Computed values

* titanium niobium vanadium silicide Ti2NbVSi4 in Pmmm, no. 47: PET-OMAD-S (machine-learned potential) bulk modulus B 151 GPa
* calcium tin antimonide Ca2SnSb in Amm2, no. 38: PET-OMAD-S (machine-learned potential) bulk modulus B 40 GPa
* aluminum scandium oxide AlScO3 in Pm-3m, no. 221: PET-OMat-S (machine-learned potential) bulk modulus B 207 GPa; vs lab value: AlScO3 (Pnma): bulk modulus = 218 GPa (isothermal equation of state from diffraction to 5.2 GPa)
* indium aluminum oxide In3AlO6 in Cm, no. 8: MACE-MPA-0+D3(BJ) (machine-learned potential) bulk modulus B 115 GPa
* B3 AlP: GFN1-xTB (tight binding) bulk modulus B 69 GPa; vs lab value: bulk modulus = 95 GPa
* potassium lithium gold oxide KLi2AuO2 in P1, no. 1: MACE-MPA-0 (machine-learned potential) bulk modulus B 29 GPa
* tungsten sulfide WS3 in P4/nmm, no. 129: PET-MAD-S 1.6 (machine-learned potential) bulk modulus B 44 GPa
* lead titanium iodide PbTiI6 in R3, no. 146: PBE+D3(BJ) bulk modulus B 13 GPa
* Au: DFT-r2SCAN bulk modulus B 155 GPa; vs lab value: bulk modulus = 173 GPa
* Zr3Sn3N8 in R-3m: PET-OMat-S (machine-learned potential) bulk modulus B 172 GPa
* GaInY2N4 in P2/m: DFT (LDA) bulk modulus B 184 GPa
* bct Si in I4/mmm, no. 139: GFN1-xTB (tight binding) bulk modulus B 78 GPa; vs lab value: Si (diamond, Fd-3m): bulk modulus = 98 GPa
* intermetallic MnPt3 in Pm-3m, no. 221, using the MnNi3 cell parameters: PET-OMat-S (machine-learned potential) bulk modulus B 866 GPa
* In2GeSiO7 in C2/m, no. 12, C2/m configuration, 100% heteroatomic pairs: MACE-MPA-0 (machine-learned potential) bulk modulus B 127 GPa
* cobalt antimonide CoSb2 in Pa-3, no. 205: DFT-PBE bulk modulus B 97 GPa
* CoRhIr2Cu2 in Pmm2: PET-OMat-S (machine-learned potential) bulk modulus B 200 GPa
* Li2NbTaO6 in R-3: SevenNet-l3i5 (machine-learned potential) bulk modulus B 138 GPa
* lutetium yttrium aluminum oxide LuYAl2O6 in Imm2, no. 44: DFT-PBE bulk modulus B 186 GPa
* ZnSnPAs in P3m1, no. 156: DFT (LDA) bulk modulus B 66 GPa
* intermetallic MgPt2 in Fd-3m, no. 227, using the NaPt2 cell parameters: PET-OMAD-S (machine-learned potential) bulk modulus B 143 GPa
* vanadium titanium silicide VTi3Si8 in Pmm2, no. 25: PET-OMAD-S (machine-learned potential) bulk modulus B 139 GPa
* Ti4C3N in Pm-3m, no. 221: DFT-PBEsol bulk modulus B 278 GPa
* DyFePd4 in P-6m2: PET-OMat-S (machine-learned potential) bulk modulus B 129 GPa
* Cd3PAs in Cmme, no. 67: PET-MAD-S 1.6 (machine-learned potential) bulk modulus B 57 GPa
* FeAs2 in Pnnm: DFT-PBE bulk modulus B 141 GPa
* K3SI in R3, no. 146: r2SCAN+D4 bulk modulus B 12 GPa
* GaPO4 in I-4, no. 82: BLYP bulk modulus B 27 GPa
* cinnabar-type CdTe in P3121, no. 152: DFT-r2SCAN bulk modulus B 46 GPa; vs lab value: CdTe (zincblende, F-43m): bulk modulus = 42.4 GPa
* Hg5Se4Te in Imm2, no. 44: PET-OMAD-S (machine-learned potential) bulk modulus B 46 GPa
* indium gallium aluminum phosphide In4GaAlP6 in P3m1, no. 156: PET-MAD-S 1.6 (machine-learned potential) bulk modulus B 69 GPa
* CaF2-type PtGa2: MACE-MPA-0 (machine-learned potential) bulk modulus B 90 GPa
* MgHg2S2Se in P3m1: SevenNet-0 (machine-learned potential) bulk modulus B 44 GPa